Computed values

Q: What does rev-vdW-DF2 give for monoclinic Be1 Cl1 Mn1 Sb1 [#8]?
A: The atomic volume is 20.6 Å3/atom.

Task: estimate the GGA-PBEsol result for cubic Cd1 Ga4 O8 Zn1 [#216] (5 GPa).
Answer: atomic volume 10.7 Å3/atom

Q: What does SevenNet-l3i5 (machine-learned potential) give for ScCuZr2O6 [I-42m]?
A: The atomic volume is 12.8 Å3/atom.

Task: estimate the rev-vdW-DF2 result for monoclinic Mn1 S3 V1 [#12].
Answer: atomic volume 18.9 Å3/atom

Task: estimate the GGA-PBE result for cubic C7 Ge1 [#215] (under biaxial strain of -0.5% in the (001) plane).
Answer: atomic volume 7.2 Å3/atom

Q: What does LDA give for orthorhombic Hf1 Pd1 Ti1 [#62] (10 GPa)?
A: The atomic volume is 16.3 Å3/atom.

Q: What does GGA-PBEsol give for InAlAsP [Pmm2] (-1% uniaxial strain along [100])?
A: The atomic volume is 24.3 Å3/atom.

Q: What does PBE+U give for monoclinic Cd1 F9 Fe2 Na1 [#15]?
A: The atomic volume is 13.0 Å3/atom.

Measurements on Pt3 Rb2 S4 (Fmmm) find a volume of 25.59 Å³/atom (diffraction).
Task: estimate the GGA-PBEsol result for orthorhombic Pt3 Rb2 S4 [#69].
Answer: atomic volume 24.7 Å3/atom

Task: estimate the GGA-PBEsol result for C15 Laves phase BaPd2 [#227].
Answer: atomic volume 20.9 Å3/atom

Task: estimate the GGA-PBE result for tetragonal Ca1 O6 Ru2 Sr1 [#121].
Answer: atomic volume 12.1 Å3/atom

As measured, Cu2CoSnSe4 (I-42m) at ambient pressure has a volume of 22.72 Å³/atom (diffraction).
Q: What does PET-OMat-S (machine-learned potential) give for orthorhombic copper cobalt tin selenide [#42] (1.5 GPa)?
A: The atomic volume is 22.7 Å3/atom.